DFT results

When Hf<sub>5</sub>TaC<sub>4</sub> (P-3m1) is calculated with DFT-PBE (remark: doubtful: it includes the strain energy of another functional's geometry), the formation energy from the elements is -0.7 eV/atom. We ran rigid-ion Morse (force field) on Ba<sub>2</sub>ZrTiO<sub>6</sub> (P4mm) (-1% uniaxial strain along [100]) (remark: without LO-TO splitting) and found that its maximum zone-center phonon frequency (no LO-TO splitting) is 842 cm⁻¹. In experiments on SiO2 (P41212), the volume is 14.27 Å³/atom (diffraction). We ran Vashishta (force field) on α-cristobalite SiO<sub>2</sub> (P4<sub>1</sub>2<sub>1</sub>2) and found that its volume per atom is 14 Å3/atom. When Ag<sub>2</sub>NiSn (Pm) is calculated with DFT-PBEsol, the crystallographic density D<sub>x</sub> is 10.01 g/cm³, the mean NN distance is 2.692 Å, the lattice parameter along the a axis is 5.183 Å, the length of lattice vector b is 4.442 Å, the c is 5.668 Å and the conventional unit-cell parameter β is 90.09 deg. Measurements on unstrained ZnSiAs2 (chalcopyrite, I-42d) find a smallest direct gap of 2.12 eV (300 K, A transition, pseudodirect material). When ZnSiAs<sub>2</sub> (I-42d) (on the lattice of CdSiAs2) is calculated with HSE06@PBE, the computed E<sub>g</sub>^dir is 0.999 eV. When LaY4N5 (R-3m) is calculated with DFT-PBE, the formation energy from the elements is -1.6 eV/atom. When AlB<sub>3</sub>N<sub>4</sub> (Imm2) (at 1 GPa) is calculated with PBE+D3(BJ), the maximum first-shell bond length around aluminum is 1.698 Å and the volume change is -2.958 %. When H<sub>12</sub>CuSnN<sub>2</sub>O<sub>6</sub> (P-1) (-1.5% biaxial strain in the (100) plane) is calculated with DFT-HSE06, the magnetization M is 0.0 Bohr magnetons per atom. We ran PET-OMAD-S+D3(BJ) (machine-learned potential) on Y<sub>2</sub>ScGaN<sub>4</sub> (P2/m) (on the lattice of Y2ScInN4) and found that its lowest zone-center optical phonon frequency (negative if imaginary) is -70.08 cm⁻¹. We ran DFT-PBEsol on Pb2HfRuO6 (P4/mmm, tetragonal) (remark: doubtful) and found that its volume per atom is 13 Å3/atom. We ran DFT-PBEsol on TaZn<sub>2</sub> (Fd-3m) and found that its crystallographic density D<sub>x</sub> is 12.02 g/cm³, its mean NN distance is 2.621 Å, its lattice parameter along the a axis is 7.010 Å and its ⟨d⟩ from the Ta site to its 16 NNs is 2.939 Å. In the lab, SnS (orthorhombic layered, Pnma) shows a smallest direct gap of 1.33 eV (single crystal, 300 K, spectroscopic ellipsometry). When SnS (P63mc) is calculated with GW (G₀W₀@PBE), the computed E<sub>g</sub>^dir is 0.933 eV. When PbSi<sub>4</sub>C<sub>5</sub> (R3m) is calculated with SevenNet-l3i5 (machine-learned potential), the polycrystalline shear modulus in the Voigt-Reuss-Hill approximation is 100.7 GPa, the aggregate Young's modulus Y (VRH) is 258.3 GPa, the stiffness matrix element C11 is 352.7 GPa, the stiffness matrix element C12 is 139.0 GPa, the stiffness matrix element C13 is 106.8 GPa and the stiffness matrix element C33 is 372.8 GPa. We ran PBEsol+D3 on Si<sub>2</sub>N<sub>2</sub>O (Cmc2<sub>1</sub>) (-1% uniaxial strain along [001]) and found that its computed E<sub>g</sub>^dir is 4.920 eV. We ran DFT-r2SCAN on δ-TaN and found that its stiffness matrix element C44 is 42.12 GPa, its ν<sub>VRH</sub> is 0.366, its longitudinal wave velocity of the polycrystalline aggregate is 5.687 km/s, its aggregate shear-wave velocity V<sub>S</sub> is 2.610 km/s and its elastic-constant Debye temperature T<sub>D</sub> is 397.6 K. We ran PET-OMat-S (machine-learned potential) on RhPtCu<sub>6</sub> (P-6m2) and found that its formation energy from the elements is 0.0 eV/atom. When HfFeSi (Pnma) is calculated with DFT-PBE, the volume per atom is 15 Å3/atom. We ran DFT-r2SCAN on Ca<sub>2</sub>BiTaO<sub>6</sub> (P4/mmm) and found that its crystallographic density D<sub>x</sub> is 6.326 g/cm³, its mean NN distance is 2.209 Å, its lattice parameter along the a axis is 4.206 Å, its c is 8.399 Å and its ⟨d⟩ from the Ca site to its 12 NNs is 2.977 Å. When In<sub>4</sub>SeS<sub>3</sub> (Pm) is calculated with PBEsol+D3(BJ) (remark: doubtful: it includes the strain energy of another functional's geometry), the formation energy from the elements is -0.6 eV/atom. When ZrTa4W3C8 (R3m) (-0.8% biaxial strain in the (0001) plane) is calculated with PET-MAD-S 1.6 (machine-learned potential), the strain energy is 2.049 meV/atom and the mean in-plane stress σ<sub>∥</sub> (positive = tensile) is -3.651 GPa. We ran DFT-r2SCAN on Ca6SiGeN2 (Fm-3m) and found that its bulk modulus is 62 GPa. We ran LDA (VWN) on 1T-TiSe<sub>2</sub> (at 3 GPa) and found that its density of states N(E) averaged over approximately E<sub>F</sub> ± 0.2 eV is 0.327 states/eV per atom and its mean Fermi velocity ⟨v<sub>F</sub>⟩ is 4.612 10⁵ m/s. We ran DFT-PBEsol on La<sub>2</sub>ScAlO<sub>6</sub> (P-6m2) and found that its electron band mass is 0.99 m_0. We ran DFT-PBE on V<sub>2</sub>Fe<sub>12</sub>Ni<sub>9</sub>B<sub>6</sub> (Fm-3m) and found that its formation energy from the elements is -0.2 eV/atom.